First-principles data

NbVO$_4$ (Pc), -1.6% biaxial strain in the (001) plane; DFT-r2SCAN; average DOS within approximately ±0.4 eV of the Fermi level 0.257 states/eV per atom; spin polarisation near the Fermi level 88.70 %; max. atomic spin moment m$_s$ 1.722 μ_B
KCoF3 (P4/mmm), at 4.5 GPa; DFT-PBEsol; average DOS within approximately ±0.4 eV of the Fermi level 0.674 states/eV per atom; max. atomic spin moment m$_s$ 2.573 μ_B; vs measured: KCoF3 (P4/mmm) at ambient pressure: ordered moment 3.33 μB (powder, for Co, neutron diffraction)
spinel Co$_2$CuS$_4$, at 10 GPa; DFT (LDA); average DOS within approximately ±0.4 eV of the Fermi level 0.400 states/eV per atom
MoTiS$_5$ (Pmn2$_1$), at 1 GPa; RPBE (remark: doubtful: the cell's symmetry or starting geometry may have kept it from a lower structure); average DOS within approximately ±0.4 eV of the Fermi level 0.471 states/eV per atom
ReMoW$_2$S$_8$ (P3m1), -2.4% biaxial strain in the (0001) plane; r2SCAN+rVV10; average DOS within approximately ±0.4 eV of the Fermi level 0.209 states/eV per atom
MoWTe$_4$ (P2$_1$/m), +1.2% biaxial strain in the (001) plane; optB88-vdW; average DOS within approximately ±0.4 eV of the Fermi level 0.334 states/eV per atom
NbZrHf$_2$O$_8$ (Amm2); vdW-DF-cx (remark: doubtful); average DOS within approximately ±0.4 eV of the Fermi level 0.305 states/eV per atom
filled skutterudite Fe$_4$LaSb$_{12}$; optB86b-vdW (remark: doubtful); average DOS within approximately ±0.4 eV of the Fermi level 0.372 states/eV per atom; spin polarisation near the Fermi level -42.49 %
Mo$_3$TaS$_6$Se$_2$ (Pm); optB88-vdW (remark: doubtful); average DOS within approximately ±0.4 eV of the Fermi level 0.251 states/eV per atom
InB$_7$N$_8$ (Imm2); r2SCAN+D3(BJ); average DOS within approximately ±0.4 eV of the Fermi level 0.039 states/eV per atom
In$_4$AuNi$_7$ (P-6m2), at 8 GPa; LAK; average DOS within approximately ±0.4 eV of the Fermi level 0.592 states/eV per atom
Ge$_2$GaSb$_3$Se$_8$ (C222); DFT-PBE; average DOS within approximately ±0.4 eV of the Fermi level 0.336 states/eV per atom
TlTe (I4/mcm); DFT-PBE (remark: doubtful); average DOS within approximately ±0.4 eV of the Fermi level 0.251 states/eV per atom
Zr$_2$Si$_4$C$_3$Ge$_3$ (P3m1); DFT-PBE; average DOS within approximately ±0.4 eV of the Fermi level 0.139 states/eV per atom
Ti$_{11}$MgSi$_8$ (P4/m); DFT (LDA); average DOS within approximately ±0.4 eV of the Fermi level 0.747 states/eV per atom
In$_6$La (P4/nbm); PBE+D3(BJ); average DOS within approximately ±0.4 eV of the Fermi level 0.286 states/eV per atom
Mn2NiPd (Pmmm), on the lattice of Mn2PtPd; DFT-PBEsol; average DOS within approximately ±0.4 eV of the Fermi level 0.602 states/eV per atom; max. atomic spin moment m$_s$ 4.149 μ_B
VGaTe$_4$ (P2/m), -1.5% uniaxial strain along [001]; PBE+D3(BJ); average DOS within approximately ±0.4 eV of the Fermi level 0.604 states/eV per atom; max. atomic spin moment m$_s$ 1.133 μ_B
V4Ni4SnSi3 (P-43m); DFT-PBE; average DOS within approximately ±0.4 eV of the Fermi level 0.923 states/eV per atom; spin polarisation near the Fermi level 73.33 %; max. atomic spin moment m$_s$ 1.207 μ_B
Cr$_3$NbTa$_4$C$_4$ (Pm), +3.6% shear strain between [001] and [010]; DFT-r2SCAN; average DOS within approximately ±0.4 eV of the Fermi level 0.535 states/eV per atom; E(ε) − E(0) 8.270 meV per atom; stress in shear 5.953 GPa
rock-salt HfN; optB86b-vdW; average DOS within approximately ±0.4 eV of the Fermi level 0.292 states/eV per atom; Hill shear modulus 164.2 GPa; Young's modulus (Voigt–Reuss–Hill average) 412.8 GPa; C11 498.2 GPa; C12 247.2 GPa; C13 107.2 GPa; vs measured: shear modulus 141 GPa (isotropic average), Young's modulus 530 GPa (fcc), C11 679 GPa (295 K, neutron scattering), C12 119 GPa (295 K, neutron scattering)
Mo$_2$TiZrSi$_8$ (Pm); DFT-r2SCAN; average DOS within approximately ±0.4 eV of the Fermi level 0.376 states/eV per atom
MoLi$_2$F$_6$ (P4$_2$/mnm), on the lattice of Li2CrF6; DFT-PBEsol (remark: doubtful); average DOS within approximately ±0.4 eV of the Fermi level 0.406 states/eV per atom; spin polarisation near the Fermi level 99.96 %
Al$_{12}$CuIr$_3$ (Pmm2), at 2.5 GPa; DFT-PBE; average DOS within approximately ±0.4 eV of the Fermi level 0.258 states/eV per atom
WTi2NbS8 (P-6m2); PBE+D3(BJ) (remark: doubtful: the average over energy may be far from the value at the Fermi level itself, and can even change the other way); average DOS within approximately ±0.4 eV of the Fermi level 0.390 states/eV per atom
Pt$_8$GeSi$_7$ (Pm), on the lattice of Ni8GeSi7; DFT-PBEsol; average DOS within approximately ±0.4 eV of the Fermi level 0.200 states/eV per atom
PtNd$_2$O$_4$ (Cmmm), on the lattice of Nd2NiO4; DFT-PBEsol; average DOS within approximately ±0.4 eV of the Fermi level 1.538 states/eV per atom; max. atomic spin moment m$_s$ 2.891 μ_B
CoMgO$_2$ (Pmmm), +2% biaxial strain in the (100) plane; DFT (LDA) (remark: doubtful); average DOS within approximately ±0.4 eV of the Fermi level 0.705 states/eV per atom
Ni$_5$Pt$_4$Fe$_3$ (Pmmm), +1.2% uniaxial strain along [001]; DFT-PBEsol; average DOS within approximately ±0.4 eV of the Fermi level 0.958 states/eV per atom; spin polarisation near the Fermi level -48.75 %; max. atomic spin moment m$_s$ 2.999 μ_B; E(ε) − E(0) 1.051 meV per atom; uniaxial stress σ (positive in tension) 2.385 GPa
W$_8$Ti$_2$ZrHf (P3m1), +2.4% biaxial strain in the (0001) plane, other dimensions held; DFT (LDA); average DOS within approximately ±0.4 eV of the Fermi level 0.625 states/eV per atom
MoTaTi$_2$Se$_8$ (Pmm2), +2.4% biaxial strain in the (010) plane, other dimensions held; DFT (LDA); average DOS within approximately ±0.4 eV of the Fermi level 0.568 states/eV per atom; E(ε) − E(0) 14.88 meV per atom; mean in-plane stress (negative in compression) 4.669 GPa
Ti$_6$HfN$_7$ (I4/mmm), +2% biaxial strain in the (001) plane; DFT-r2SCAN; average DOS within approximately ±0.4 eV of the Fermi level 0.427 states/eV per atom; E(ε) − E(0) 14.97 meV per atom; mean in-plane stress (negative in compression) 11.79 GPa